At the WC level, TiCo₂NiSi₄ [Pm, no. 6] (remark: doubtful: it includes the strain energy of another functional's geometry) shows an E_form of -0.45 eV/atom. At the GGA-PBEsol level, AlW₃ [Immm, no. 71] shows a N(E) within ~0.2 eV of EF of 0.653 states/eV per atom and a mean carrier speed at the Fermi energy of 4.092 10⁵ m/s. According to r²SCAN, YGa₃ [Pm3̄m, no. 221] has an atomic volume of 19.1 Å³/atom. At the r2SCAN+rVV10 level, ordered MnIr₂Ga₀.₅Al₀.₅ [P4/mmm, no. 123] (remark: without LO-TO splitting) shows a highest phonon wavenumber at q = 0 (without LO–TO splitting) of 355 cm⁻¹. At the r²SCAN level, TiMo4Ge3 [I4/mmm] shows a C33 of 253.4 GPa, a C44 of 73.28 GPa, an isotropic Poisson ratio (VRH) of 0.353, a longitudinal sound speed in the polycrystalline material of 5.483 km s⁻¹, a polycrystalline transverse sound velocity of 2.616 km s⁻¹ and a Debye temperature from elastic constants of 353.6 K. At the SevenNet-l3i5 (machine-learned potential) level, La₄Ta₂O₁₁ [P1̄, no. 2] (remark: without LO-TO splitting) shows a highest phonon wavenumber at q = 0 (without LO–TO splitting) of 803 cm⁻¹. At the r²SCAN level, Hf₂Ga₃ [Cmcm, no. 63] shows a power reflection coefficient at 589 nm of 48.17 %, a refractive index at 589 nm of 3.680, a refractive index at 193 nm of 1.495 and an extinction coefficient κ (λ = 193 nm) of 2.754. At the r²SCAN level, MgZrFeGe₂ [C2/m, no. 12] shows an atomic volume of 16.6 Å³/atom. According to GGA-PBEsol, MnNi₄ [I4/m, no. 87] has an a of 5.534 Å, a c of 3.520 Å, a density of 8.925 g/cm³ and a mean nearest-neighbor separation of 2.444 Å. According to TM, K₂ZrI₄Br₂ [I4/m, no. 87] has a directional harmonic mean hole mass ⟨1/mh*⟩⁻¹ of 0.680 m_e. According to r2SCAN+rVV10, Pb₂CaB₆O₁₂ [R3̄, no. 148] (-2.25% biaxial strain in the (0001) plane) has an atomic volume of 11.3 Å³/atom. At the PET-MAD-S 1.6+D3(BJ) (machine-learned potential) level, C₆H₆IP [P2₁/m, no. 11] shows an atomic volume of 13.3 Å³/atom. As measured, SnO (P4/nmm) has a volume of 17.48 Å³/atom (diffraction). According to r2SCAN+D3(BJ), SnO [Cmce, no. 64] has an atomic volume of 17.7 Å³/atom. At the LDA level, HfZrTiVS8 [P2/m] (on the lattice of HfZrTiSnS8) shows a N(E) within ~0.4 eV of EF of 0.364 states/eV per atom, a DOS spin polarization near EF of 65.28 % and a highest spin magnetic moment among all atomic sites of 1.041 μB. According to PBEsol+D3(BJ), C15 ScIr2 [Fd-3m] has a N(E) within ~0.2 eV of EF of 0.702 states/eV per atom, a G_VRH of 121.6 GPa, an isotropic Young's modulus in the Voigt–Reuss–Hill (VRH) scheme of 314.8 GPa, a C11 of 373.2 GPa, a C12 of 196.3 GPa and a C44 of 150.5 GPa. According to r²SCAN, SrMg2Ir4Si4 [I-42m] has an a of 6.992 Å, a c of 8.059 Å, a density of 8.576 g/cm³, a mean nearest-neighbor separation of 2.463 Å, a d_min(Si–first shell) of 2.284 Å and a longest Si–neighbour distance in the first coordination sphere of 2.440 Å. At the MACE-MPA-0 (machine-learned potential) level, FeInPb [Ima2, no. 46] shows a frequency of the lowest Γ-point optical mode (negative values denote imaginary frequencies) of -46.27 cm⁻¹. At the PET-MAD-S 1.6 (machine-learned potential) level, ordered PbHgSe₀.₅Te₁.₅ [R3̄m, no. 166] shows a C11 of 53.35 GPa, a C12 of 44.35 GPa, a C13 of 35.75 GPa, a C33 of 66.11 GPa and a C44 of 6.14 GPa. At the MACE-MPA-0 (machine-learned potential) level, Mo₇Co₆ [R3̄m, no. 166] shows a bulk modulus of 227 GPa. According to GGA-PBEsol, Pb₄Po₃Te [Pm3̄m, no. 221] has a frequency of the lowest Γ-point optical mode (negative values denote imaginary frequencies) of 11.26 cm⁻¹. According to CHGNet 0.3.0 (machine-learned potential), OsBi6O12 [R-3] has an atomic volume of 15.9 Å³/atom. According to WC, YRh₂P₂ [P4/nmm, no. 129] (remark: doubtful: it includes the strain energy of another functional's geometry) has an E_form of -1.14 eV/atom. According to r2SCAN+SOC, Ta₃MoN₂ [P3m1, no. 156] has an atomic volume of 13.1 Å³/atom. At the r²SCAN level, Mg₃S₂Se [P6₃mc, no. 186] shows an E_form of -1.59 eV/atom. At the N12 level, KUF6 [R-3] shows a C44 of 4.21 GPa, a highest spin magnetic moment among all atomic sites of 1.068 μB, an isotropic Poisson ratio (VRH) of 0.277, a longitudinal sound speed in the polycrystalline material of 1.934 km s⁻¹, a polycrystalline transverse sound velocity of 1.074 km s⁻¹ and a Debye temperature from elastic constants of 138.2 K. According to r²SCAN, ordered Sn₀.₇₅Ge₀.₂₅Te [P2/c, no. 13] (+3% uniaxial strain along [001]) has an a of 7.613 Å, a cell length b of 8.923 Å, a c of 7.913 Å, a density of 6.154 g/cm³, a mean nearest-neighbor separation of 2.994 Å and a d_min(Sn–first shell) of 3.036 Å. At the rev-vdW-DF2 level, SnPtS₂Te₂ [P2/m, no. 10] (-2.4% biaxial strain in the (001) plane) shows an a of 5.610 Å, a cell length b of 3.837 Å, a c of 6.771 Å, a density of 7.229 g/cm³, a mean nearest-neighbor separation of 2.556 Å and a d_min(Pt–first shell) of 2.420 Å. According to r²SCAN, TaAs [I4₁md, no. 109] (+1% uniaxial strain along [100]) has an atomic volume of 17.4 Å³/atom. At the r²SCAN level, orthorhombic AgCNS (+2% uniaxial strain along [001], other dimensions held) shows an electron band mass of 0.75 m_e. According to HSE06+D3(BJ), C₈H₁₈N₂O₄ [C2/m, no. 12] has a calculated direct band gap of 6.910 eV. At the GGA-PBEsol level, Ru₂Al₃ [I4/mmm, no. 139] (-0.75% uniaxial strain along [100]) shows an atomic volume of 13.4 Å³/atom. According to EAM (force field), Pt₇Al [Fm3̄m, no. 225] has a frequency of the lowest Γ-point optical mode (negative values denote imaginary frequencies) of 66.83 cm⁻¹.